DFT results

| formula | symmetry | case | functional | volume [Å³ per atom] | measured |
|---|---|---|---|---|---|
| In3GaO6 | R3 | - | PET-MAD-S 1.6 (machine-learned potential) | 12 | - |
| AuCu3-type In$_3$Y | - | - | WC | 24 | volume 24.33 Å³/atom (diffraction) |
| ZrS2 | P21/c | - | PET-OMat-S (machine-learned potential) | 21 | - |
| Ta2W2CN | P2/m | - | MACE-MPA-0 (machine-learned potential) | 13 | - |
| C$_2$SiTi | No. 160 | uniaxial strain ∥ [0001]: -1.6% | r2SCAN+D3(BJ)-ATM | 12 | - |
| bcc W | - | - | SCAN | 16 | volume 15.85 Å³/atom (diffraction) |
| GaIn$_3$ | No. 225 | - | PET-OMat-S (machine-learned potential) | 26 | - |
| Ru$_2$TaTi | No. 123 | uniaxial strain ∥ [001]: +2% | PBE | 15 | - |
| N$_3$NbTiV | No. 44 | - | LDA | 9 | - |
| Nb$_3$O$_8$Zr | No. 21 | - | PBEsol | 12 | - |
| MgTe | No. 216 | - | AM05 | 34 | MgTe (P63mc): volume 32.42 Å³/atom (diffraction) |
| Sr2TaSnO6 | P4/mmm | - | PBE | 14 | - |